r²SCAN predicts that KNO2 in Imm2 has an average volume per atom of 18 Å³/atom. Experiment gives KNO2 (Cm) a volume of 18.41 Å³/atom (diffraction).

r²SCAN predicts that AuLi3O in Pm-3m has an average volume per atom of 12 Å³/atom.

r2SCAN+rVV10 predicts that RaLiBr3 in R-3c has an average volume per atom of 29 Å³/atom.

r²SCAN predicts that Ga2IrY in Cmcm has an average volume per atom of 18 Å³/atom.

r²SCAN predicts that Y2BiTh2O6 in I4/mmm has an average volume per atom of 17 Å³/atom.

r2SCAN+rVV10 predicts that Sc2AuGeTe5 in P2/m has an average volume per atom of 31 Å³/atom.

r²SCAN gives Au2ScYSi2 in P-6m2 an average volume per atom of 19 Å³/atom.

r²SCAN predicts that BeTc2B2 in P4/mbm has an average volume per atom of 9 Å³/atom.